Calculated properties

cubic perovskite KZnF3 [#221] was studied in LDA, where its mean electronic dielectric constant ε_∞ equals 2.419, its direction-averaged n(0) equals 1.555 and its linear birefringence (e-ray index minus o-ray index) equals 0.000. In experiments on it, the electronic permittivity is 2.17 (single crystal, infrared reflectivity at room temperature) and the refractive index is 1.53 (at 589 nm). A (110) slab of calcium cadmium oxide (Ca3CdO4) [#123] (4.8 Å thick layer) was studied in r2SCAN, where its ionization potential (IP) equals 4.2 eV. Within PBE0@PBE, a neutral Ge-on-Si antisite (4-fold site) in Ge3Si3N8 [R-3m] (28-atom cell) is found to have a computed maximum bandgap in the neighbourhood of the Fermi energy of 3.704 eV and a computed electronic gap between occupied and empty levels of 3.704 eV. A (11-20) slab of In2CO [#160] (5.5 Å thick layer) was studied in MACE-MPA-0 (machine-learned potential), where its surface energy γ equals 0.9 J/m2. Within PBE, TiW intermetallic [#65] is found to have an E_form of 0.0 eV atom⁻¹. A (100) slab of strontium copper antimonide (SrCu2Sb2) [#129] (9.0 Å thick layer) was studied in PBEsol, where its surface energy γ equals 0.7 J/m2. potassium titanium fluoride (K2TiF6) [#164] was studied in PBE, where its lattice parameter a equals 5.816 angstrom, its lattice parameter c equals 4.770 angstrom, its density equals 2.853 g/cm^3, its avg. NN distance r_NN equals 2.113 angstrom and its average distance between K and its 12 nearest neighbours equals 2.959 angstrom. In experiments on K2TiF6 (P-3m1), a = 5.71, c = 4.65 Å (trigonal) and the density is 3.012 g/cm³ (relative density). A neutral Ta vacancy (site 1 of 2) in tantalum molybdenum nitride (TaMoN2) [#156] (32 atoms per supercell) was studied in PBE, where its average nearest-neighbor outward relaxation at the defect site equals 0.059 angstrom and its largest displacement of a host atom equals 0.187 angstrom. A 2D form of 1T-SnSe2 [#164] (number of layers: 2) was studied in HSE06@PBE, where its ionization potential (IP) equals 6.4 eV. Within PBE, the (11-20) surface of Cd4HgSSe4 [R3m] (6.4 Å film) is found to have an ionization potential (IP) of 5.5 eV. Within PBEsol, a neutral Hf vacancy in ordered Hf0.5Ti0.5O2 [#26] (24 atoms per supercell) is found to have a net spin magnetic moment per cell of 2 μ_B and a largest on-site spin moment of 0.571 μ_B. A (11-20) slab of 3R-CuInO2 (10.1 Å thick layer) was studied in HSE06, where its E_vac − E_CBM equals 3.9 eV. A neutral Ti-on-Al antisite (next to 8 Al and 4 Ti) in Ti4Nb3Al9 [P4/mmm] (32-atom cell, from the pure elements) was studied in r2SCAN, where its E_form equals -0.8 eV. A neutral Al vacancy in ordered In0.5Al0.5N [#160] (28 atoms per supercell) was studied in PBE+D4, where its net spin magnetic moment per cell equals 2.997 μ_B and its largest on-site spin moment equals 0.404 μ_B. A neutral native Si interstitial in orthorhombic PtSi [#62] (32 atoms per supercell) was studied in PBEsol, where its largest displacement of a host atom equals 0.378 angstrom. Within PBE+D3(BJ), a 2D form of bismuth sulfide (Bi2S3) is found to have an ionization potential (IP) of 5.9 eV. CsCl-type SiRu was studied in r2SCAN (remark: doubtful), where its electronic density of states near the Fermi level (within about 0.2 eV) equals 0.105 states/eV per atom. Within WC, a neutral N vacancy (next to 6 Ti) in zirconium titanium nitride (ZrTi2N3) [#164] (24 atoms per supercell) is found to have an electronic density of states near the Fermi level (within about 0.4 eV) of 0.431 states/eV per atom. A P dopant on a Te site in MoSeTe [#186] (1-in-8 replacement) was studied in MACE-MPA-0 (machine-learned potential) (remark: doubtful: it includes the strain energy of another functional's geometry), where its substitutional energy equals 0.3 eV. Within PBE+D3(BJ), a (110) slab of SiO2 [#82] (12.5 Å thick layer) is found to have an E_vac − E_CBM of 4.4 eV. In experiments on SiO2 (amorphous), the electron affinity is 0.9 eV (298 K). A (10-10) surface slab of Ni (ca. 9 Å thick, outermost nickel exchanged for copper) was studied in revPBE, where its vacuum work function equals 4.7 eV. Within PBE+D3(BJ), a 2D form of niobium tungsten sulfide (NbW2S6) [#8] (1 layer thick) is found to have an avg. NN distance r_NN of 2.418 angstrom, a vertical distance between the top and bottom atoms of 3.120 angstrom and a lattice parameter a of 5.580 angstrom. hexagonal NiS was studied in LDA, where its electronic density of states near the Fermi level (within about 0.4 eV) equals 0.676 states/eV per atom. A (110) slab of zinc-blende CdO (5.5 Å thick layer) was studied in HSE06, where its E_vac − E_CBM equals 4.5 eV. Within PBEsol, a (11-20) slab of TlBiSeTe [#160] (6.5 Å thick layer) is found to have a computed E_g of 0.2 eV. ordered YPtSn0.5Ge0.5 [#115] was studied in PBEsol, where its electronic density of states near the Fermi level (within about 0.4 eV) equals 0.933 states/eV per atom and its ΔE_mix vs. F-43m YPtSn and F-43m YPtGe equals 12.50 meV/atom. A (100) slab of ordered Cd0.5Hg0.5Te [#31] (6.9 Å thick layer) was studied in PBEsol+D3, where its surface energy γ equals 0.4 J/m2. Within MACE-MPA-0 (machine-learned potential), ordered Cd0.25Mg0.5Hg0.25S0.25Te0.75 [#25] is found to have an isotropic aggregate V_S of 1.693 km s⁻¹ and a Debye temperature derived from elastic moduli of 175.9 K. A neutral Ge vacancy (site 3 of 5) in ordered Si0.5Ge2.5N4 [#6] (28 atoms per supercell) was studied in r2SCAN, where its net spin magnetic moment per cell equals 4 μ_B and its largest on-site spin moment equals 0.798 μ_B. yttrium aluminum oxide (YAlO3) [#167] was studied in r2SCAN, where its computed E_g equals 5.7 eV. Within HSE06@PBE, B6N3AsP2 [P31m] (remark: doubtful: the step to a band edge, which was taken from another method's bands, may not hold here) is found to have a computed minimum direct band gap of 0.497 eV. Within PBEsol, a (110) surface slab of aluminum phosphide (AlP) (thickness: approx. 12 Å) is found to have an E_vac − E_CBM of 4.6 eV.